DFT results

hexagonal GaGdZn [#186] was studied in r²SCAN, where its calculated band gap equals 0.00 eV.
MnCrTi2O6 [P1] was studied in r²SCAN+U, where its largest atomic magnetic moment equals 4.10 Bohr magnetons, its saturation magnetisation μ_0M_s equals 0.11 T and its min(E_non-FM) − EFM equals -36.3 meV per magnetic atom.
Within r²SCAN, Ni4Sn7As6 [R-3] is found to have a magnetic moment of 0.00 μB per atom.
Within GGA-PBEsol, monoclinic Mg2Ru5Sn3 [#12] (compare: mixture) is found to have a PBEsol equilibrium volume of 15.58 Å^3/atom and a PBEsol formation energy of -0.115 eV/atom.
tetragonal BaO4SrV [#129] was studied in r²SCAN+U, where its ΔEf equals -2.97 eV/atom.
Within r²SCAN, orthorhombic B2Fe3Ni [#42] is found to have a magnetic moment of 1.23 μB per atom.
Within r²SCAN, half-Heusler LiMgSb [#216] is found to have a ΔEf of -0.70 eV/atom.
Within r²SCAN, hexagonal NaPd [#194] is found to have a ΔEf of -0.13 eV/atom.
rhombohedral Au3IrZn4 [#146] was studied in r²SCAN, where its shear modulus of elasticity equals 23 GPa and its tensile modulus equals 67 GPa.
full-Heusler GeMnPd2 was studied in GGA-PBE, where its magnetic moment equals 1.04 μB per atom. In experiments on it, the saturation moment per atom is 0.8 μB (L2_1, additional phase present).
orthorhombic Ac4Ba2CoIn2 [#71] was studied in r²SCAN, where its D_calc equals 7.00 g/cm3, its decomposition energy (negative if stable) equals 100 meV atom⁻¹, its atomisation energy per atom equals 3.28 eV/atom and its DOS at EF equals 0.78 per eV per atom.
Within r²SCAN, tetragonal Cd2HPdRh [#123] is found to have a magnetic moment of 0.00 μB per atom.
BaMnCl4 [Cmc21] was studied in r²SCAN+U+rVV10, where its D_calc equals 3.50 g/cm3 and its decomposition energy (negative if stable) equals 24 meV atom⁻¹.
hexagonal InScZr6 [#187] was studied in r²SCAN, where its D_calc equals 6.37 g/cm3, its decomposition energy (negative if stable) equals 46 meV atom⁻¹, its atomisation energy per atom equals 5.19 eV/atom and its DOS at EF equals 0.48 per eV per atom.
Within r²SCAN+U, rhombohedral F6K3V [#166] is found to have an average volume per atom of 17.6 Å^3/atom.
cubic Br6Cs2Se [#225] was studied in r²SCAN+rVV10, where its ΔEf equals -1.11 eV/atom.
Within GGA-PBEsol, cubic Ag3Sb [#223] is found to have an average volume per atom of 19.1 Å^3/atom. In the lab, Ag3Sb (Pmm2) shows a volume of 18.69 Å³/atom (diffraction).
Within derived from the RPA on formation and cohesion (on PBEsol's orbitals), orthorhombic Ba3O7Ti2 [#42] is found to have an E_form(RPA) normalised by the number of O atoms of -5.60 eV.
Within r²SCAN, hexagonal FNTa [#194] is found to have a magnetic moment of 0.00 μB per atom.
orthorhombic AgCrF7Fe [#36] was studied in r²SCAN+rVV10, where its average volume per atom equals 13.4 Å^3/atom.
Within r²SCAN+rVV10, orthorhombic ClCuTe2 [#18] is found to have a magnetic moment of 0.00 μB per atom.
Within r²SCAN+U, tetragonal CrCuO4 [#129] is found to have a calculated Eg (direct) of 1.27 eV.
tetragonal BeCdTe4Zn2 [#121] was studied in r²SCANh, where its average volume per atom equals 28.3 Å^3/atom.
LiCrVTe3 [R3c] was studied in r²SCAN+rVV10, where its average volume per atom equals 22.6 Å^3/atom.
orthorhombic La2MgZn2 [#65] was studied in r²SCAN, where its average volume per atom equals 26.4 Å^3/atom.
Gd3CHSe2 [P63/mmc] was studied in GGA-PBE, where its ΔEf equals -1.25 eV/atom.
Within r²SCAN, LiAlS2 [I41/amd] is found to have an average volume per atom of 15.9 Å^3/atom.
Within r²SCAN, tetragonal N2SrV [#129] is found to have a largest atomic magnetic moment of 0.64 Bohr magnetons, a saturation magnetisation μ_0M_s of 0.00 T and a min(E_non-FM) − EFM of -15 meV per magnetic atom.
rhombohedral Cs2Cu3F12Sn [#166] was studied in r²SCAN+rVV10, where its D_calc equals 4.59 g/cm3, its decomposition energy (negative if stable) equals 8 meV atom⁻¹ and its atomisation energy per atom equals 4.01 eV/atom.
monoclinic AlCo2O6Tl [#12] was studied in r²SCAN+rVV10, where its largest atomic magnetic moment equals 0.55 Bohr magnetons and its saturation magnetisation μ_0M_s equals 0.00 T.
Within AFQMC on cohesion (against r²SCAN+rVV10), Be2C [Fm-3m] is found to have an auxiliary-field quantum Monte Carlo correction to the cohesive energy of -0.28 eV/atom.
Pd6HgAl [P4/mmm] was studied in r²SCAN, where its average volume per atom equals 15.4 Å^3/atom.